Computed values

At the HSE06 hybrid DFT level, BaTiV2O8 in C2/m shows a calculated minimum direct band gap of 3.924 eV. At the DFT-LDA level, zinc titanium nitride in P3m1 (on the lattice of ZnHfN2) shows a calculated minimum direct band gap of 1.225 eV. According to HSE06 hybrid DFT, monoclinic aluminum niobate in C2/m (+2% biaxial strain in the (001) plane, other dimensions held) has a calculated minimum direct band gap of 5.301 eV. At the HSE06 hybrid DFT level, Al2ZrO5 in Cmcm (-0.5% biaxial strain in the (001) plane) shows a calculated minimum direct band gap of 6.654 eV. At the HSE06 hybrid DFT level, Ga2Mg3O6 in R3m shows a calculated minimum direct band gap of 4.402 eV. According to DD-RSH-CAM, O6OsRb2Sr in Fm-3m (on the lattice of K2SrOsO6) has a calculated minimum direct band gap of 2.883 eV. According to HSE06 hybrid DFT, CdMgS3Zn in R3m (-2% uniaxial strain along [11-20]) has a calculated minimum direct band gap of 2.822 eV. According to HSEsol, AlAsInP in P222_1 has a calculated minimum direct band gap of 1.822 eV. According to TPSS, CdSe5Zn4 in R3m has a calculated minimum direct band gap of 1.065 eV. As measured, Cd0.2Zn0.8Se (alloy, zincblende, F-43m) has a band gap of 2.37 eV (film, 300 K, spectroscopic ellipsometry). According to DFT (PBEsol), CsCaCO3F in P-6m2 has a calculated minimum direct band gap of 4.482 eV. At the HSE06 hybrid DFT level, silica in P1 shows a calculated minimum direct band gap of 7.570 eV. When SiO2 (P42/mnm) is measured, the optical gap is 8.75 eV (single crystal, 290 K, optical absorption threshold). At the HISS level, PbSe2 in Pa-3 shows a calculated minimum direct band gap of 1.520 eV. At the r2SCAN+SOC level, AgCs2F6Ga in P-3m1 shows a calculated minimum direct band gap of 3.663 eV. At the HSE06 hybrid DFT level, CuHg2AlTe4 in I-42m shows a calculated minimum direct band gap of 0.968 eV and a directionally averaged hole effective mass (harmonic mean) of 0.165 m0. According to r2SCAN meta-GGA, Al4P3As in R3m (at 2 GPa) has a calculated minimum direct band gap of 2.588 eV. At the DD-r2SCANH level, HZO in Pmn2_1 (-3% uniaxial strain along [100]) shows a calculated minimum direct band gap of 4.785 eV. At the HSE06 hybrid DFT level, BaSr5SSe3Te2 in Cm (-0.8% uniaxial strain along [100]) shows a calculated minimum direct band gap of 2.732 eV, an elastic strain energy of 0.518 meV/atom and a uniaxial tensile stress (negative in compression) of -0.628 GPa. According to HSE06 hybrid DFT, bridgmanite (magnesium metasilicate) has a calculated minimum direct band gap of 8.132 eV. As measured, MgSiO3 (enstatite, Pbca) has a band gap of 8.8 eV (300 K, normal-incidence specular reflectance). At the HSE12s level, BeHg3Se2Te2 in Pmm2 shows a calculated minimum direct band gap of 0.327 eV. At the ωB97X level, GaAl2P2As in P3m1 (+2% uniaxial strain along [11-20]) shows a calculated minimum direct band gap of 6.881 eV. At the HSE06 hybrid DFT level, Be2LiNaSb2 in P-3m1 (+1.2% uniaxial strain along [11-20]) shows a calculated minimum direct band gap of 2.186 eV, an elastic strain energy of 1.048 meV/atom and a uniaxial tensile stress (negative in compression) of 1.383 GPa. According to HSE06 hybrid DFT, AlAs4Ga2Y in I-42m has a calculated minimum direct band gap of 1.464 eV, a Voigt–Reuss–Hill shear modulus of 20.55 GPa, a Hill Young's modulus E_H of 55.66 GPa, a stiffness matrix element C11 of 84.79 GPa, a stiffness matrix element C12 of 52.39 GPa and a stiffness matrix element C13 of 52.74 GPa. According to PBEsol+D3(BJ), Ruddlesden-Popper barium orthostannate in I4/mmm has a calculated minimum direct band gap of 3.087 eV. According to HSE06 hybrid DFT, Ga4InN5 in R3m has a calculated minimum direct band gap of 1.799 eV. Measurements on Ga4InN5 (alloy, P63mc) find a band gap of 2.58 eV (film, 51 nm, band-edge photoluminescence peak). At the PBE0 level, HfSnS2Se2 in P-3m1 shows a calculated minimum direct band gap of 2.289 eV. According to CAM-B3LYP+SOC, K2InCl5 in C2 (on the lattice of K2InBr5) has a calculated minimum direct band gap of 7.925 eV. According to HSE06 hybrid DFT, KO3Ti in C2/m (on the lattice of KHfO3) has a calculated minimum direct band gap of 3.175 eV. At the r2SCAN meta-GGA level, Li5NBr2 in Immm (+1.12% shear strain between [010] and [100]) shows a calculated minimum direct band gap of 2.903 eV. According to HSE06 hybrid DFT, Hg2SSe4TeZn4 in Cm has a calculated minimum direct band gap of 0.703 eV and a directionally averaged hole effective mass (harmonic mean) of 0.250 m0. According to HSE06 hybrid DFT, GeHfO8Si2 in Immm has a calculated minimum direct band gap of 4.497 eV. According to LC-ωPBE, BaCu2O2 in I4_1/amd has a calculated minimum direct band gap of 7.540 eV. According to GW (G0W0@HSE06), In3Ga2P2Sb3 in C2 (+1.6% biaxial strain in the (010) plane, other dimensions held) has a calculated minimum direct band gap of 0.740 eV.